vacancy-ordered double perovskite cesium hexachlorostannate(IV), (001)-plane biaxial strain: -0.75% by PET-MAD-S 1.6 (machine-learned potential) => volume 31.6 Å³/atom; vs experiment: unstrained Cs2SnCl6 (Fm-3m): volume 30.78 Å³/atom (diffraction)
GeSi3O8 (C2/m), +2.25% biaxial strain in the (010) plane by PET-MAD-S 1.6 (machine-learned potential) => volume 8.4 Å³/atom
VNbZnCdO₇ (P1), (001)-plane biaxial strain: -3% by CHGNet 0.3.0 (machine-learned potential) => volume 14.4 Å³/atom
Sn₄Ni₃ (C2/m), uniaxial strain ε = -0.5% along [001] by DFT-PBEsol => volume 17.4 Å³/atom; vs experiment: unstrained Sn4Ni3 (C2/m): volume 17.86 Å³/atom (diffraction)
AlAuSe₂, freestanding sheet, strained +3% along both in-plane axes by MACE-MPA-0 (machine-learned potential) (remark: doubtful: it relaxed to a cell whose proportions differ from the given one's by over 8%) => energy relative to the unstrained cell 11.03 meV/atom, mean in-plane stress, positive in tension 1.222 N/m
Sc2GaAl3N6 (C2/m) by PET-OMat-S (machine-learned potential) => bulk modulus 219 GPa
Li2NbOsO6 (R3), -2.4% biaxial strain in the (0001) plane by SevenNet-0 (machine-learned potential) => energy relative to the unstrained cell 6.522 meV/atom, mean in-plane stress, positive in tension -4.136 GPa
CFTSe (Cu₂FeSnSe₄) (I-42m) by DFT-PBEsol => net magnetic moment 0.45 μB/atom
w-BN (P63mc), +1% uniaxial strain along [1-100] by HSE06@PBE => theoretical smallest direct gap 9.960 eV; vs experiment: BN (hexagonal (h-BN), P63/mmc): smallest direct gap 6.45 eV (film, doped, 300 K, photocurrent excitation spectroscopy)
InBeN (P21/c) by DFT-PBEsol => mean distance from the In site to its 11 nearest neighbours 2.887 Å
GeSi7 (Pmm2), +4.5% shear strain between [100] and [010] by Tersoff (force field) => lowest optical phonon at the zone centre (negative if imaginary) 135.9 cm⁻¹
AgIr₂Ta (Fm-3m) by DFT-PBE (remark: doubtful) => density of states within about 0.2 eV of the Fermi level 0.228 states/eV per atom
Fe₄CdP₄S (I4/mmm) by DFT-PBE => density of states within about 0.2 eV of the Fermi level 0.677 states/eV per atom, spin polarisation near the Fermi level -11.82 %, largest spin moment on one atom 0.912 μB
C14 Co₂Ta (P6₃/mmc) by DFT-PBEsol => formation energy -0.26 eV/atom
SbNbO₄ (Cmmm) by DFT (LDA) (remark: doubtful) => hole mass (harmonic mean over directions) 0.984 m_e
Zn₂SrGe₂ (I4/mmm) by DFT-r2SCAN => density of states within about 0.2 eV of the Fermi level 0.179 states/eV per atom
NiPdGe₂ (Pmn2₁), uniaxial strain ε = +3% along [010] by DFT-PBE => theoretical band gap 0.00 eV
sodium hydrogen selenate (NaHSeO₄) (P2₁/c) by HSE06@PBE => theoretical band gap 5.78 eV
Li₂As₃ (C2/m) by DFT-PBE => formation energy -0.28 eV/atom
SnNb₂Sr₃O₉ (P4/mmm) by MACE-MPA-0 (machine-learned potential) (remark: without LO-TO splitting) => highest zone-center phonon frequency 621 cm-1
Sn2ZnS2Se (Imm2) by DFT-PBEsol => theoretical band gap 0.00 eV
ordered CaZr₀.₅Ti₀.₅O₃ (P4/mmm) by DFT-r2SCAN (remark: doubtful) => mean electron effective mass 0.73 m_e
cubic Sr2Si (Fm-3m) by DFT-PBEsol => volume 36.1 Å³/atom; vs experiment: Sr2Si (Pnma): volume 33.35 Å³/atom (diffraction)
LiSb (P4/mmm) by WC => density of states within about 0.2 eV of the Fermi level 0.295 states/eV per atom, mean Fermi velocity 13.12 10⁵ m/s